Computed values

crystal	space group	system	lab value	theory	remark	max. atomic spin moment ms [μB]
rhombohedral TiFeO₃	R3c, No. 161	(0001) biaxial strain, ε = +0.75%	unstrained TiFeO3 (R-3): ordered moment = 4 μB (for Fe, approximate, neutron diffraction)	DFT (LDA)	-	3.749
hexagonal BaSrMn₂O₆	P6̄m2, No. 187	-2.4% uniaxial deformation along [11̄00]	-	LDA+U	not the ground state	2.995
orthorhombic chromium sulfur bromide	Pmmn, No. 59	-	ordered moment = 3.09 μB (orthorhombic FeOCl-type, for Cr, 1.8 K, neutron powder diffraction)	LDA+U	-	2.996
LuV4Co3O12	C2/m	-	-	PBE+U	-	2.690
tetragonal Fe₇Co₃Pd₃Ni	P4mm, No. 99	-	-	DFT (PBE)	-	2.971
hexagonal gadolinium(III) oxide	P3̄m1, No. 164	(0001) biaxial strain, ε = +1%	-	WC	-	7.005
rhombohedral SrBiFeMnO₆	R3, No. 146	-	-	HSEsol	-	4.135
rhombohedral MnFeBr₆	R3, No. 146	-	-	rev-vdW-DF2	-	3.580